Simulation summary

MS-B86bl predicts that NbW₂MoS₈ [Pmm2] has a density of states within about 0.4 eV of the Fermi level of 0.276 states/eV per atom.

r2SCAN meta-GGA predicts that the (010) surface of σ-Ni2P2O7 [P21/c] (4.9 Å film) (remark: not the ground state) has an electron affinity of 5.19 eV.

GGA-PBEsol gives a neutral Sn vacancy (V(Sn)) in Ti₃SnC [Cmcm] (supercell size: 30 atoms, reference: pure elements) a defect formation energy of 3.28 eV.

r2SCAN-L predicts that SrAu₂In(101̄0) surface [P6₃/mmc] (slab thickness = 12.4 Å) has a density of states within about 0.2 eV of the Fermi level of 0.499 states/eV per atom.

HSE06 hybrid DFT gives the (11-20) surface of TlAsTe2 [R3m] (4.2 Å film) a surface energy of 0.08 J/m².

GGA-PBEsol predicts that KAgF₆ [R3̄m] (remark: without LO-TO splitting) has a top optical phonon of 619 cm⁻¹.

vdW-DF3-opt2 predicts that In₂AlSb₃(010) surface [Imm2] (slab thickness = 13.5 Å) (remark: doubtful: it includes the strain energy of another functional's geometry) has a surface energy of 0.50 J/m².

GGA-PBEsol gives a Sn substitutional on Pd (Sn(Pd)) in Pd₆S [P3̄1c] (substituted fraction x = 1/36) a substitution energy of -1.09 eV.

r2SCAN meta-GGA gives a Ge substitutional on Ga (Ge(Ga)) in InGaS₃ [P6₁] (substituted fraction x = 1/6) a lattice constant a of 6.795 Å, a lattice constant c of 18.02 Å, a mean distance from the doped site to its 4 nearest neighbours of 2.379 Å and a change in volume per atom of 0.654 %.

r2SCAN meta-GGA predicts that Sn₅Ge₇ [P4̄m2] has a lattice constant a of 4.277 Å and a lattice constant c of 18.24 Å.

GGA-PBEsol predicts that Cl substituting for O (next to 1 Cu and 2 Mo) in CuMoO4-III [P-1] (6.25% Cl) (remark: not the ground state) has a density of states within about 0.4 eV of the Fermi level of 0.221 states/eV per atom, a spin polarisation near the Fermi level of -62.60 %, a net spin moment of the cell of 3 μB and a largest spin moment on one atom of 0.512 μB.

N12-SX gives NbW₂ReSe₈ [Imm2] a calculated widest gap near the Fermi level of 1.186 eV and a calculated gap between filled and empty levels of 1.186 eV.

HSE06 hybrid DFT gives HgAs₂(101̄1) surface [P3̄m1] (slab thickness = 13.9 Å) a calculated band gap of 0.00 eV.

r2SCAN meta-GGA predicts that a neutral Al vacancy (V(Al)) (site 3 of 3) in AgAl₆ [R3̄m] (28-atom supercell) has a density of states within about 0.4 eV of the Fermi level of 0.338 states/eV per atom.

mTASK predicts that Pd2SiGeSe6 [Cm] has a hole mass (harmonic mean over directions) of 1.095 m_e and a median energy of the optical transitions of 4.948 eV.

HSE12s predicts that LiO [Pnma] has a calculated smallest direct gap of 6.178 eV. Measurements on LiO (P63/mmc) find an optical gap of 3.0 eV (powder, 295 K, UV/Vis diffuse reflectance).